Q: What does LDA give for CaPtPb2O6 (Cmmm) (+4.5% uniaxial strain along [100], other dimensions held)?
A: The calculated band gap is 0.00 eV.

Task: estimate the MS1 result for PtSiTi (P-62m, #189).
Answer: energy relative to the F-43m structure -10.99 meV/atom

Q: What does SevenNet-0 (machine-learned potential) give for KIF6 (R-3) (remark: doubtful)?
A: The volume is 17.4 Å³ per atom.

Task: estimate the HSE06 result for AgTi4 (I4/mmm) (+4.5% shear strain between [100] and [001]).
Answer: density of states within about 0.2 eV of the Fermi level 0.868 states/eV per atom, energy relative to the unstrained cell 10.04 meV/atom and shear stress 4.055 GPa

Q: What does BEEF-vdW give for AgW5 (Cmmm, #65) (+2% biaxial strain in the (001) plane, other dimensions held)?
A: The calculated band gap is 0.00 eV.

Task: estimate the HSE06 result for HgSSe2Zn2 (Imm2, #44).
Answer: lattice constant a 4.050 Å, lattice constant b 4.079 Å, lattice constant c 17.43 Å, density 6.014 g/cm³, mean distance to the nearest neighbour 2.456 Å and mean distance from S to its 4 nearest neighbours 2.471 Å

Task: estimate the PBEsol result for Cd3In2Zn (P4/mmm, #123).
Answer: resistivity times mean free path, ρλ (along c) 9.409 10⁻¹⁶ Ω m²

Task: estimate the LDA result for Al2Ga2S3Se2Te (P1, #1) (remark: doubtful: it includes the strain energy of another functional's geometry).
Answer: energy of mixing from GaAlS2Se and GaAlTe2Se in the Cm structure 14.45 meV/atom

Task: estimate the PBEsol result for InScAl3N5 (R3m) (-2.4% uniaxial strain along [0001]).
Answer: volume 12.0 Å³ per atom

Q: What does SevenNet-l3i5 (machine-learned potential) give for Al3Bi3Cs2H3K (R3, #146)?
A: The bulk modulus is 13 GPa.

Q: What does PBEsol give for Al3In2N5 (R3m, #160) (-1% biaxial strain in the (0001) plane) (remark: without LO-TO splitting)?
A: The top optical phonon is 830 cm⁻¹.

Q: What does PBEsol give for Sn6SiO8 (F-43m) (at 10 GPa) (remark: without LO-TO splitting)?
A: The top optical phonon is 926 cm⁻¹.

Q: What does r²SCAN give for CaO4W (P2/c, #13) (+1.6% biaxial strain in the (100) plane)?
A: The volume is 13.0 Å³ per atom.
In the lab, unstrained CaO4W (I41/a) shows a volume of 13.03 Å³/atom (diffraction).

Q: What does PBEsol give for CSi2Ti6 (P-62m, #189)?
A: The elastic constant C33 is 287.6 GPa, the elastic constant C44 is 130.4 GPa, the Poisson's ratio (Hill average) is 0.219, the longitudinal speed of sound in a polycrystal is 8.327 km/s, the transverse speed of sound in a polycrystal is 4.995 km/s and the elastic Debye temperature is 685.9 K.

Q: What does PBEsol give for RbBe4As3 (P4/mmm) (remark: doubtful)?
A: The static permittivity is 15.6.

Q: What does PBEsol give for Al5GaP5Sb (P3m1, #156)?
A: The elastic Debye temperature is 426.6 K.